Within r2SCAN, BaFe2O4 (space group Cm) is found to have a magnetic moment per atom of 0.00 Bohr magnetons per atom.
Within RPBE, Co3RhAl4 (space group Im-3m, cubic) (at the lattice parameters of Ru3RhAl4) is found to have a magnetic moment per atom of 0.03 Bohr magnetons per atom.
Within PBE+U, GdVO4 (space group I41/amd, tetragonal) is found to have a magnetic moment per atom of 1.17 Bohr magnetons per atom.
CrVO4 (space group Cmmm, orthorhombic) (relaxed from Cmmm) was studied in HSE06, where its magnetic moment per atom equals 0.50 Bohr magnetons per atom.
Within LDA, O3-type NaCrO2 (-3% strain along the [1-100] axis, no transverse cell relaxation) (remark: not the ground state) is found to have a magnetic moment per atom of 0.75 Bohr magnetons per atom.
SmPd2Ga2 (space group I4/mmm) was studied in r2SCAN+rVV10, where its magnetic moment per atom equals 1.21 Bohr magnetons per atom.
Within LDA, MnWSn (space group P63/mmc, hexagonal) (at the lattice parameters of MnFeSn) is found to have a magnetic moment per atom of 0.65 Bohr magnetons per atom.
Within LDA, MoReS3Te (space group P3m1, trigonal) (pressurized to 2 GPa) is found to have a magnetic moment per atom of 0.00 Bohr magnetons per atom.
Fe2CoPd (space group P4/mmm, tetragonal) (-1.5% isotropic strain within the (001) plane) was studied in vdW-DF-cx, where its magnetic moment per atom equals 1.90 Bohr magnetons per atom.
VCo2 (space group P-3m1, trigonal) was studied in PBEsol, where its magnetic moment per atom equals 0.45 Bohr magnetons per atom.
FeGa2Te4 (space group P-42m, tetragonal) was studied in PBE (remark: not the ground state), where its magnetic moment per atom equals 0.55 Bohr magnetons per atom.
In the lab, unstrained LaMnSi2 (Cmcm) shows a saturation moment per atom of 0.45 μB (powder, 4.2 K, magnetisation extrapolated to infinite field). Within PBE, LaMnSi2 (space group Cmcm) (+2% biaxial strain in the (010) plane) is found to have a magnetic moment per atom of 0.45 Bohr magnetons per atom.
Within r2SCAN, LuCrO3 (space group R-3c, rhombohedral) is found to have a magnetic moment per atom of 0.00 Bohr magnetons per atom.
Ba2CoMoO6 (space group Fm-3m, cubic) was studied in vdW-DF2, where its magnetic moment per atom equals 0.30 Bohr magnetons per atom.
BaMnO3 (space group R3m, rhombohedral) was studied in HSE06, where its magnetic moment per atom equals 0.20 Bohr magnetons per atom.
Within r2SCAN, Pb2NiWO6 (space group Fm-3m, cubic) is found to have a magnetic moment per atom of 0.00 Bohr magnetons per atom.